First-principles data

DFT (PBE) run on Cs₂Se [Pnma, no. 62], P21/c starting geometry (remark: doubtful: it includes the strain energy of another functional's geometry) finished: energy per atom referenced to the Fdd2 structure = -62.78 meV/atom
DFT (PBE) run on PtNiSi2 [Pmn21], +2.25% shear strain between [010] and [100] finished: density of states N(E) averaged over approximately E_F ± 0.2 eV = 0.294 states/eV per atom, E_strained − E_unstrained = 1.718 meV/atom, shearing stress = 1.763 GPa
PET-OMat-S (machine-learned potential) run on Ba2LaNi3O7 [Pmmm] finished: frequency of the lowest Γ-point optical mode (negative values denote imaginary frequencies) = 56.05 1/cm
DFT-LDA run on SnSiTe2F2 [Pmn21] (remark: doubtful; without LO-TO splitting) finished: top zone-centre optical mode = 802 1/cm
DFT (PBEsol) run on bcc In finished: atomic volume = 26 Å³ per atom [measured: In (I4/mmm): volume = 26.14 Å³/atom (diffraction)]
DFT (PBE) run on TaMnZnAl₉ [P-6m2, no. 187] finished: density ρ = 4.582 g/cm^3, mean NN distance = 2.657 Å, lattice constant a = 8.890 Å, unit-cell edge length c = 2.881 Å, average Ta-site bond length (11 nearest neighbors) = 2.797 Å
PBE+D3(BJ) run on 3R-MoSe2 [R3m], -1% biaxial strain in the (0001) plane finished: static dielectric constant = 15 [measured: unstrained MoSe2 (2H, P63/mmc): static permittivity = 17.8 (in the basal plane, infrared reflectivity)]
DFT (PBEsol) run on KBiHf2O6 [Amm2], +0.75% biaxial strain in the (100) plane finished: atomic volume = 14 Å³ per atom
DFT (r2SCAN) run on Pt₄Pd₂GeSi₂ [Immm, no. 71], uniaxial strain ∥ [010]: +1.5% finished: longest Ge bond length in the first coordination shell = 2.561 Å, average lateral strain = -0.611 %
PET-OMat-S (machine-learned potential) run on NiCuSnBi [P3m1, no. 156] finished: frequency of the lowest Γ-point optical mode (negative values denote imaginary frequencies) = 99.97 1/cm
MACE-MPA-0 (machine-learned potential) run on PdCd₃ [Pm-3m, no. 221] finished: incompressibility = 78 GPa
DFT-LDA run on Al₄N₃Cl₃, freestanding sheet finished: conduction-band effective mass = 0.50 mₑ
PBEsol+U run on rutile NiF₂ [P4₂/mnm, no. 136] finished: computed E_g^dir = 5.123 eV [measured: band gap = 9.0 eV]
DFT (PBEsol) run on AlNi [R-3m, no. 166], ε_biax = +3% in the (0001) plane finished: out-of-plane strain normal to (0001) = -1.586 %
DFT (PBEsol) run on ordered Sn₀.₅Ge₀.₅O₂ [P-42₁m, no. 113] finished: conduction-band effective mass = 0.19 mₑ
DFT (PBEsol) run on Si3Ge2Sn [P3m1] finished: frequency of the lowest Γ-point optical mode (negative values denote imaginary frequencies) = 51.64 1/cm
DFT-LDA run on κ-Fe3AlC [Pm-3m] finished: net magnetization = 0.3 μ_B/atom
revPBE run on FeCo6Pt [P4/mmm], +0.75% biaxial strain in the (110) plane finished: density of states N(E) averaged over approximately E_F ± 0.2 eV = 1.136 states/eV per atom, degree of spin polarisation around E_F = -67.85 %, largest single-site spin moment (m_max) = 2.535 Bohr magnetons
DFT (PBEsol) run on HfO2 [P42/nmc], -1% biaxial strain in the (001) plane finished: static dielectric constant = 45 [measured: unstrained HfO2 (phase not stated): static permittivity = 25 (bulk value)]
PET-OMAD-S (machine-learned potential) run on SnGe₄Se₃Te₂ [R3m, no. 160] finished: elastic stiffness coefficient c44 = 31.48 GPa, Poisson's ratio (Voigt–Reuss–Hill average) = 0.267, longitudinal sound speed in the polycrystalline material = 3.419 km s⁻¹, polycrystalline transverse sound velocity = 1.929 km s⁻¹, θ_D from the mean sound velocity = 220.1 K
DFT (PBEsol) run on ordered W₀.₅Mo₀.₅N [Imm2, no. 44], ε_biax = +0.8% in the (010) plane finished: density of states N(E) averaged over approximately E_F ± 0.2 eV = 0.419 states/eV per atom, E_strained − E_unstrained = 2.738 meV/atom, avg. in-plane stress (+ = tension) = 5.713 GPa
DFT (PBE) run on hexagonal-diamond Ge [P63/mmc] finished: lattice constant a = 4.057 Å, unit-cell edge length c = 6.683 Å, density ρ = 5.063 g/cm^3, mean NN distance = 2.488 Å, minimum distance from Ge to any other atom = 2.488 Å [measured: Ge (P63/mmc): a = 3.986, c = 6.577 Å (nanostructure, synchrotron X-ray diffraction); Ge (fcc, Fd-3m): density = 5.32 g/cm³ (293 K)]
DFT (PBEsol) run on Au₂PbP₂ [Cmcm, no. 63] finished: lattice constant a = 3.244 Å, unit-cell edge length b = 11.37 Å, unit-cell edge length c = 11.19 Å, density ρ = 10.67 g/cm^3, mean NN distance = 2.389 Å [measured: a = 3.236, b = 11.371, c = 11.218 Å (diffraction, on the paper's own axes)]
DFT (PBE) run on Ta₆Ni₆C [Fd-3m, no. 227] finished: net magnetization = 0.0 μ_B/atom
DFT (PBEsol) run on ScZnAlO₄ [R3m, no. 160], -3% equibiaxial strain in (0001), other strain components zero finished: conduction-band effective mass = 0.43 mₑ
DFT (PBE) run on TiMoCSn [Pmm2] finished: density of states N(E) averaged over approximately E_F ± 0.2 eV = 1.123 states/eV per atom, mean Fermi velocity ⟨v_F⟩ = 2.295 10⁵ m/s
PET-MAD-S 1.6+D3(BJ) (machine-learned potential) run on Ag₂InGaSe₄ [I-4, no. 82] finished: incompressibility = 53 GPa
DFT (PBEsol) run on pyrochlore Y₂Mn₂O₇, FM ordering finished: formation energy per atom = -2.7 eV/atom
DFT (PBE) run on Ba₂MgIrO₆ [Fm-3m, no. 225], 5 GPa (remark: not the ground state) finished: lattice constant a = 8.072 Å, density ρ = 7.415 g/cm^3, mean NN distance = 2.147 Å, distance from oxygen to the closest atom in its first coordination shell = 1.955 Å, longest O bond length in the first coordination shell = 2.081 Å, volume strain ε_V = -3.770 %
SevenNet-0 (machine-learned potential) run on MnFeNi₆ [P4/mmm, no. 123] finished: incompressibility = 171 GPa
CHGNet 0.3.0 (machine-learned potential) run on LaCu4Ni [Cmmm], -2% biaxial strain in the (001) plane finished: E_strained − E_unstrained = 5.476 meV/atom, avg. in-plane stress (+ = tension) = -2.958 GPa
PBE+D3(BJ) run on PbGeBi₂ [R3m, no. 160] (remark: doubtful: it relaxed to a cell whose proportions differ from the given one's by over 8%) finished: density of states N(E) averaged over approximately E_F ± 0.2 eV = 0.589 states/eV per atom, mean Fermi velocity ⟨v_F⟩ = 8.006 10⁵ m/s